MgZnSn2P4O16 (C2/m, #12), +3% biaxial strain in the (001) plane / r2SCAN / maximum distance from O to its first-shell neighbors: 1.574 Å / ε_zz (z normal to the (001) plane): -1.044 %
Nb3MoC4 (R-3m, #166) / HSE03 / V/N: 10.8 A^3/atom
MnNi2 (P21/m), -1.5% uniaxial strain along [100] / SevenNet-0 (machine-learned potential) / V/N: 11.3 A^3/atom
Sr4Ti4O11 (Amm2, #38) / TPSS / density of electronic states g(E) within roughly 0.4 eV on either side of the Fermi level: 0.261 states/eV per atom / spin polarization near the Fermi level: 26.04 % / maximum site-projected spin moment: 0.380 μ_B
Zr2Co6B (Fm-3m, #225) / N12 / calculated band gap E_g: 0.00 eV
Sc2MnCuGa4 (Amm2) / v2-sregTM / net magnetization: 0.32 μB per atom
Ti4Nb4Ta4CoCu3 (P-43m, #215) / PBEsol / formation energy from the elements: 0.08 eV atom⁻¹
C2H6Cd (P21/c), at 1 GPa / PET-OMat-S+D3(BJ) (machine-learned potential) / V/N: 9.3 A^3/atom; vs experiment: C2H6Cd (P21/c) at ambient pressure: volume 11.16 Å³/atom (150 K, diffraction)
Cs2AgLaCl6 (Fm-3m, #225) / PBEsol (remark: without LO-TO splitting) / highest optical phonon frequency at Γ: 288 1/cm
YRu3AlSn (P-6m2) / PBEsol / V/N: 17.8 A^3/atom
arsenic (Pm-3m, #221) / rev-vdW-DF2 / V/N: 20.5 A^3/atom; vs experiment: As (R-3m): volume 21.53 Å³/atom (diffraction)
Co6Mg3Al2Si (Immm, #71), at 1.5 GPa / PBEsol / V/N: 11.7 A^3/atom
Co2Ni3Si10 (Immm, #71) / MACE-MPA-0 (machine-learned potential) / wavenumber of the lowest-lying optical phonon at the Brillouin zone centre (negative if imaginary): 83.08 1/cm
NbW2Al (P4/mmm, #123), P4/mmm order with 33% unlike pairs / TM (remark: doubtful: it includes the strain energy of another functional's geometry) / energy relative to the I4/mmm ordering: -72.00 meV per atom
Ga2Al4P5As (Cm) / GFN1-xTB (tight binding) / wavenumber of the lowest-lying optical phonon at the Brillouin zone centre (negative if imaginary): 65.65 1/cm
Ni4Ag (I4/m, #87) / PBEsol / density of electronic states g(E) within roughly 0.2 eV on either side of the Fermi level: 1.583 states/eV per atom / spin polarization near the Fermi level: -76.10 % / maximum site-projected spin moment: 0.554 μ_B
C6H6BrN (P2_1/m, #11) / r²SCAN+D3(BJ) / calculated minimum vertical band gap: 4.025 eV
trirutile Ta2VO6, +2% biaxial strain in the (001) plane / HSE06 (remark: not the ground state) / net magnetization: 0.33 μB per atom
Ge2Si3C2 (R3m, #160) / LDA / density of electronic states g(E) within roughly 0.4 eV on either side of the Fermi level: 0.144 states/eV per atom
Si8Ge3C3Sn2 (Pm) / PBEsol / V/N: 17.8 A^3/atom
AgZn2GaO4 (Ama2) / PBEsol (remark: doubtful: it relaxed to a cell whose proportions differ from the given one's by over 8%) / reflectance (589 nm): 14.28 % / index of refraction n for 589 nm light: 2.084 / Im(ñ) at 589 nm: 0.462 / index of refraction n for 193 nm light: 2.067 / Im(ñ) at 193 nm: 0.716
ordered In0.5Ga0.5Cl3 (C2, #5) / rev-vdW-DF2 / compression modulus: 19 GPa
TiV3C3 (R3m, #160), -3% biaxial strain in the (0001) plane / r2SCAN / V/N: 9.8 A^3/atom
Zn3CuS4 (P-43m) / SevenNet-0 (machine-learned potential) / formation energy from the elements: -0.62 eV atom⁻¹
GaAlBAs2P (P1, #1), P1 order with 56% unlike pairs / HSE06 / mass density: 4.271 g/cm³ / ⟨d_NN⟩: 2.242 Å / unit cell dimension a: 7.399 Å / lattice parameter b: 7.415 Å / cell parameter along the c axis: 8.585 Å
Co3Ga2SnGe (C2/c), spins ferromagnetic / PBEsol / density of electronic states g(E) within roughly 0.4 eV on either side of the Fermi level: 0.605 states/eV per atom / spin polarization near the Fermi level: -2.13 % / maximum site-projected spin moment: 0.357 μ_B
FeTi2Ga2 (P4/mbm), -1.5% biaxial strain in the (001) plane / r2SCAN / net magnetization: 0.24 μB per atom
copper zinc tin sulphide (P-42c, #112) / PBEsol / formation energy from the elements: -0.49 eV atom⁻¹; vs experiment: Cu2ZnSnS4 (I-4): formation enthalpy -468 kJ/mol, or -0.606 eV per atom (at 298 K, by reaction calorimetry from simple sulphides)
Au2SnS2Se (Cmc2_1, #36) / BEEF-vdW (remark: doubtful: it relaxed to a cell whose proportions differ from the given one's by over 8%) / CBM effective mass: 0.62 m₀
NaLiPb2Cl6 (R3, #146) / vdW-DF2 / hole effective mass (harmonic mean over directions): 2.894 m₀
K2Fe2AlGaH12 (C2, #5), +1.5% biaxial strain in the (001) plane / r²SCANh / calculated minimum vertical band gap: 2.875 eV
Hf5Ti3Ta6 (Pm) / PBEsol / V/N: 18.7 A^3/atom